First-principles data

crystal, space group, case, theory, remark, result, measured
monoclinic HfGe₂Si₃N₈, Cm, -, revTPSS, -, mean electron mass 0.29 m_e, -
rhombohedral CdHgSeTe, R3m, -, HSE06 hybrid DFT, -, theoretical smallest direct gap 0.169 eV, -
monoclinic ordered Ge₀.₁₈₇₅Si₀.₈₁₂₅, Cm, "neutral Si vacancy (VSi) (site 12 of 13), cell size N_atoms = 32", DFT-LDA, -, theoretical gap between filled and empty levels 0.000 eV, -
In3Ga3S2Se4, Cm, "sheet, 1 layer", HSE06@PBE, -, theoretical band gap 2.4 eV, -
monoclinic ordered ZnS₀.₆Te₀.₄ (100) surface, C2, 13.4 Å thick layer, DFT (PBE), -, electron affinity 3.9 eV, -
monoclinic Cd₂MgHgS₂Te₂, Cm, -, r2SCAN+D4, doubtful: it includes the strain energy of another functional's geometry, energy of formation -0.7 eV/atom, -
C15 ZrV₂, Fd-3m, "Ti at the Zr position (Ti_{Zr}), doped with 25% titanium", AM05, -, density of states within about 0.4 eV of the Fermi level 1.720 states/eV per atom, -
orthorhombic BaSrPt₂Sb₆ (110) surface, Amm2, 8.0 Å thick layer, DFT (PBE), -, mean distance to the nearest neighbour 2.813 Å; distance between the film's outermost nuclei 5.722 Å; shortest distance between two atoms 2.557 Å, -
beta-Co, -, -, EAM (force field), -, longitudinal speed of sound in a polycrystal 5.406 km/s; transverse speed of sound in a polycrystal 2.615 km/s; elastic Debye temperature 391.5 K, "Debye temperature = 410 K (cubic); Co (P63/mmc): longitudinal speed of sound = 5.73 km/s (polycrystal); Co (hcp, P63/mmc): transverse speed of sound = 3037 m/s (polycrystal)"
monoclinic SnGe₂Se₃, Cm, -, DFT-LDA, doubtful: it includes the strain energy of another functional's geometry, energy of formation -0.3 eV/atom, -
orthorhombic ordered Hf₀.₂₅Zr₀.₇₅N, Pmmm, "C at the N position (CN) (site 3 of 3), site fraction 1/16", SevenNet-0 (machine-learned potential), -, substitution energy 1.2 eV, -
orthorhombic TiIrSi₂, Pmc2₁, "neutral Si vacancy (VSi) (next to 4 Ir, 2 Si and 3 Ti), 32-atom supercell, referenced to the pure elements", r2SCAN meta-GGA, -, defect formation energy 0.3 eV, -
NaPd3, I4/mmm, "(100) surface, 5.9 Å film", DFT (PBEsol), -, work function 4.0 eV, -
tetragonal FeN, I-4m2, "ε_biaxial = +2.4%, strain plane (001)", DFT (PBEsol), -, density of states within about 0.4 eV of the Fermi level 0.679 states/eV per atom, -
β-cristobalite SiO2, I-42d, "H substituting for O, 1 in 16", PBEsol+D3(BJ), -, net spin moment of the cell 1 μB; largest spin moment on one atom 0.197 μB, -
monoclinic Tl₃AsSe₂S, Cm, -, DFT (PBE), -, mean electron mass 0.55 m_e, -
orthorhombic YHf₂Zr, Pmm2, "W at the Hf position (WHf) (next to 6 Hf, 2 Y and 4 Zr), doped with 25% tungsten", r2SCAN meta-GGA, -, lattice constant a 3.138 Å; lattice constant b 5.155 Å; lattice constant c 5.839 Å; mean distance from the doped site to its 12 nearest neighbours 3.188 Å; change in volume per atom -4.196 %, -
cubic ZnO, F-43m, -, MACE-MPA-0+D3(BJ) (machine-learned potential), -, energy of formation -1.6 eV/atom, ZnO (P63mc): formation enthalpy = -348 kJ/mol (298 K)
stannite Cu₂ZnSnS₄, -, "Sb at the Zn position (SbZn), site fraction 1/4", DFT (PBEsol), -, lattice constant a 5.459 Å; lattice constant c 10.82 Å; mean distance from the doped site to its 4 nearest neighbours 2.649 Å; change in volume per atom 3.740 %, -
rhombohedral Hf₂CN, R-3m, "neutral C-on-N antisite (CN), 28-atom supercell, referenced to the pure elements", TPSS, doubtful: it includes the strain energy of another functional's geometry, defect formation energy 1.5 eV, -
L12 Ni3Mn, Pm-3m, "(111) surface, 8.1 Å film", DFT (PBEsol), -, net moment 1.3 μB/atom, -
orthorhombic WMo₂ (010) surface, Fmmm, 8.9 Å thick layer, rev-vdW-DF2, doubtful: it includes the strain energy of another functional's geometry, surface energy 3.2 J/m2, -
rhombohedral CeZrO₂S₂, R3m, "two-dimensional (2D) nanosheet, 1 layer thick", DFT-LDA, doubtful, hole mass (harmonic mean over directions) 0.664 m_e, -
HfTi2ZrO8, P422, -, DFT (PBEsol), -, volume 10 Å³/atom, -